{"compound": "CaPtN", "space_group": "P4₂/mmc, no. 131", "method": "r2SCAN", "mean density of states in a window of roughly ±0.2 eV centred on E_F [states/eV per atom]": 0.285, "VRH shear modulus G [GPa]": 49.16, "isotropic Young's modulus in the Voigt–Reuss–Hill (VRH) scheme [GPa]": 129.3, "C11 [GPa]": 336.3, "C12 [GPa]": 99.76, "C13 [GPa]": 49.25}
{"compound": "BaHfSb₂O₈", "space_group": "C2/m, no. 12", "system": "+1.5% biaxial strain in the (001) plane", "method": "LDA", "electron effective mass m* [m_e]": 0.45}
{"compound": "BaIrGeO₆", "space_group": "P312, no. 149", "system": "+2% biaxial strain in the (0001) plane", "method": "HSE06", "net magnetization [μ_B/atom]": 0.3}
{"compound": "ordered SnZn₀.₅Cd₀.₅Te₂", "space_group": "P3m1, no. 156", "system": "+2% biaxial strain in the (0001) plane", "method": "sX-LDA", "theoretical bandgap [eV]": 0.4}
{"compound": "Fe₂PtNi₅", "space_group": "Cmmm, no. 65", "system": "+0.5% biaxial strain in the (001) plane", "method": "PBEsol", "net magnetization [μ_B/atom]": 1.2}
{"compound": "B20 CoGe", "space_group": "P213", "system": "-3.6% biaxial strain in the (001) plane, other dimensions held", "method": "BLYP", "theoretical bandgap [eV]": 0.0, "observed": "unstrained CoGe (P213): band gap = 0 eV (metallic, no gap)"}
{"compound": "Ti₃WRu₃Co", "space_group": "P4mm, no. 99", "method": "LDA", "theoretical bandgap [eV]": 0.0}
{"compound": "Ti₂VNi₃", "space_group": "R3̄m, no. 166", "method": "PBEsol", "V/N [Å^3/atom]": 13}
{"compound": "LaGaAsBi", "space_group": "C222₁, no. 20", "system": "at 1.5 GPa", "method": "r2SCAN", "lattice parameter a [Å]": 4.277, "unit-cell parameter b [Å]": 22.73, "c-axis length [Å]": 4.301, "crystal density [g cm⁻³]": 7.825, "average nearest-neighbor distance [Å]": 2.858, "minimum first-shell coordination distance d_min of La [Å]": 3.199}
{"compound": "face-centered cubic Pd", "system": "-1.5% biaxial strain in the (111) plane", "method": "LAK", "mean density of states in a window of roughly ±0.2 eV centred on E_F [states/eV per atom]": 2.250, "mean carrier speed at the Fermi energy [10⁵ m/s]": 2.675, "strain-induced change in total energy [meV atom⁻¹]": 4.248, "average in-plane stress (σ_xx + σ_yy)/2 (tensile > 0) [GPa]": -3.015}
{"compound": "Ga2TeS", "space_group": "P-6m2", "system": "P3m1 order with 0% unlike pairs", "method": "MS2", "remark": "doubtful: it includes the strain energy of another functional's geometry", "E_form [eV per atom]": -0.4}
{"compound": "HfNi4Cd", "space_group": "F-43m", "method": "SevenNet-l3i5 (machine-learned potential)", "E_form [eV per atom]": -0.4}
{"compound": "TiNi₆Pb", "space_group": "P4/mmm, no. 123", "system": "on the lattice of TiNi6Ge", "method": "r2SCAN", "K_0 [GPa]": 290}
{"compound": "Ni₄In₃Sn₃", "space_group": "P3m1, no. 156", "method": "PBEsol", "V/N [Å^3/atom]": 18}
{"compound": "Lu₂NbVO₈", "space_group": "I4̄m2, no. 119", "method": "PBEsol", "directional harmonic mean hole mass ⟨1/m_h*⟩⁻¹ [m_e]": 4.606}
{"compound": "Ca4CoNi3Ga8", "space_group": "Cm", "method": "HSE06", "theoretical bandgap [eV]": 0.0}
{"compound": "MgPdAu6", "space_group": "I4/mmm", "method": "r2SCAN", "remark": "doubtful: two programs disagree under PBEsol", "lattice parameter a [Å]": 4.043}
{"compound": "Ta₅Mo₃", "space_group": "P4/mmm, no. 123", "method": "EAM (force field)", "C44 [GPa]": 94.25, "largest normal-mode wavenumber at the simulation cell's Brillouin-zone center [cm⁻¹]": 227.0, "VRH Poisson's ratio": 0.329, "v_L (polycrystal) [km s⁻¹]": 4.675, "isotropic aggregate V_S [km s⁻¹]": 2.361, "θ_D from the mean sound velocity [K]": 306.3}
{"compound": "C36H22Br3N10", "space_group": "P-1", "system": "at 0.5 GPa", "method": "r²SCAN+D3(BJ)", "lowest q = 0 optical phonon frequency ν_opt (minus sign if imaginary) [cm⁻¹]": -190.4}
{"compound": "Ti₂W₁₀Al₃Cu", "space_group": "Fmm2, no. 42", "system": "+3% biaxial strain in the (001) plane", "method": "r2SCAN", "mean density of states in a window of roughly ±0.4 eV centred on E_F [states/eV per atom]": 0.742, "strain-induced change in total energy [meV atom⁻¹]": 40.39, "average in-plane stress (σ_xx + σ_yy)/2 (tensile > 0) [GPa]": 13.43}
{"compound": "LiCa2RuO6", "space_group": "I4/m", "system": "+0.8% uniaxial strain along [110]", "method": "HSE06", "remark": "doubtful: the cells may differ in a second way, such as a distortion that only some of them made, so their differences needn't come from the stated change", "theoretical bandgap [eV]": 0.6}
{"compound": "Mn₆CN₂", "space_group": "P3̄1m, no. 162", "method": "LDA", "remark": "doubtful: it relaxed to a cell whose proportions differ from the given one's by over 8%", "K_0 [GPa]": 360}
{"compound": "CaPt₃B", "space_group": "P4mm, no. 99", "method": "PBEsol", "E_form [eV per atom]": -0.7}
{"compound": "TiPd₂O₆", "space_group": "P3̄1m, no. 162", "method": "HSE06", "V/N [Å^3/atom]": 10}
{"compound": "Zr₂Mo₃Ni", "space_group": "R3̄m, no. 166", "method": "SevenNet-l3i5 (machine-learned potential)", "E_form [eV per atom]": -0.2}
{"compound": "Sc₅GaN₆", "space_group": "C2/m, no. 12", "method": "PBE0-1/3", "theoretical bandgap [eV]": 2.9}
{"compound": "Cu₄PbSiS₄Se₂", "space_group": "Cm, no. 8", "system": "-2.4% biaxial strain in the (001) plane", "method": "r2SCAN", "largest S–ligand distance in the first coordination shell [Å]": 2.346, "(001) out-of-plane strain [%]": 2.103}
{"compound": "Heusler HfCo2Sn", "space_group": "Fm-3m", "method": "LDA", "mean density of states in a window of roughly ±0.2 eV centred on E_F [states/eV per atom]": 0.892, "mean carrier speed at the Fermi energy [10⁵ m/s]": 2.124, "spin polarization around the Fermi energy [%]": -27.34, "largest single-site spin moment (m_max) [μB]": 0.782}
{"compound": "Pd₄AuCuSn₂", "space_group": "Pmmm, no. 47", "method": "HSE06", "V/N [Å^3/atom]": 16}
{"compound": "Ag₆SbPS₆", "space_group": "R3, no. 146", "method": "PET-OMAD-S (machine-learned potential)", "V/N [Å^3/atom]": 21}
{"compound": "Sc₂AsBi", "space_group": "P4/mmm, no. 123", "method": "MACE-MPA-0 (machine-learned potential)", "lowest q = 0 optical phonon frequency ν_opt (minus sign if imaginary) [cm⁻¹]": 56.48}
{"compound": "Rb₂WClI₂Br₃", "space_group": "Fmm2, no. 42", "system": "-0.5% uniaxial strain along [100]", "method": "PET-OMAD-S (machine-learned potential)", "V/N [Å^3/atom]": 33}